Computed values

When GeSi3O8 in C2 (-1% biaxial strain in the (001) plane) is calculated with GLLB-SC, the directional harmonic mean hole mass ⟨1/m_h*⟩⁻¹ is 2.760 m_0.
We ran DFT (PBE) on ordered WGe0.5Si1.5 in Cm, #8 (-1.2% equibiaxial strain in (001)) and found that its DOS near E_F (about ±0.2 eV) is 0.121 states/eV per atom, its strain energy is 6.379 meV per atom and its average in-plane stress (σ_xx + σ_yy)/2 (tensile > 0) is -6.097 GPa.
When NbMnSi2 in Pmn21 is calculated with r2SCAN meta-GGA, the DOS near E_F (about ±0.2 eV) is 0.421 states/eV per atom, the degree of spin polarisation around E_F is -5.80 % and the maximum atom-resolved spin moment is 2.089 Bohr magnetons.
When corundum-type gallium oxide (+2% equibiaxial strain in (0001)) is calculated with DFT (PBEsol) (remark: without LO-TO splitting), the highest optical phonon frequency at Γ is 642 1/cm. When Ga2O3 (corundum, R-3c) is measured, the highest zone-centre phonon is 686.7 cm⁻¹ (film, Raman scattering).